First-principles data

Calculations on Co7 K4 O16 in No. 4 with DFT (r2SCAN) yield a θ_D from elastic constants of 400.6 K. With DFT (r2SCAN), we obtain for Ge1 Pt1 in No. 194 a θ_D from elastic constants of 258.6 K. In experiments on Ge1 Pt1 (orthorhombic MnP-type, Pnma), the Debye temperature is 274 K (ceramic, calorimetric, low-temperature specific heat fit below 6 K).